- P2Se (P21/m), Sb_Se, 1 of 8 replaced: BEEF-vdW (remark: doubtful: the moment doesn't fit the electron count, so bands are partly filled on this k-mesh) total spin magnetic moment of the cell 0.702 Bohr magnetons, maximum local spin moment 0.145 Bohr magnetons
- rhombohedral vanadium(III) oxide: LDA calculated band gap 0.0 eV [experiment: V2O3 (monoclinic, antiferromagnetic insulator, C2/c): band gap = 0.75 eV (single crystal, optical conductivity)]